First-principles data

compound, symmetry, case, theory, remark, result, expt.
Co2NiAg, "I4/mmm, #139", -, LDA (VWN), -, net magnetic moment 0.96 μB/atom, -
VHfSSe3, P3m1, +2% uniaxial strain along [11-20], PBE+D3(BJ), -, volume 21.2 Å³/atom, -
LaNbS4, "I-4m2, #119", -, MACE-MPA-0 (machine-learned potential), -, volume 28.8 Å³/atom, -
Ba2RuTaO6, "P4/mmm, #123", -, PBE, -, formation energy -2.63 eV/atom, -
gadolinium orthoferrite (GdFeO3), -, -, PBE+U, -, volume 11.8 Å³/atom, volume = 11.50 Å³/atom (diffraction)
HfTiSe4, P-4m2, at 2 GPa, PBEsol, -, volume 21.3 Å³/atom, -
HfZrO4, C2/m, C2/m order with 25% unlike pairs, PBEsol, -, calculated band gap 4.14 eV, -
ScIrSi3, "I4mm, #107", "ε_[110] = +1.5%, uniaxial", r²SCAN+rVV10, -, density of states within about 0.2 eV of the Fermi level 0.282 states/eV per atom, -
GdCoNi4, "Cmmm, #65", "ε_[100] = +0.5%, uniaxial", PBEsol, -, volume 13.2 Å³/atom, -
In3BP4, "P-43m, #215", -, GW (G0W0@PBE), -, calculated band gap 0.83 eV, -
LaNi2Zn, "P63/mmc, #194", -, PBE, -, lattice constant a 5.290 Å; lattice constant c 16.49 Å; density 8.022 g/cm³; mean distance to the nearest neighbour 2.651 Å; shortest distance from Ni to its first shell of neighbours 2.527 Å; longest distance from Ni to its first shell of neighbours 2.652 Å, -
InAl5N5Sb, "P3m1, #156", "(0001) biaxial strain, ε = -2%", r2SCAN, doubtful, energy relative to the unstrained cell 12.16 meV/atom, -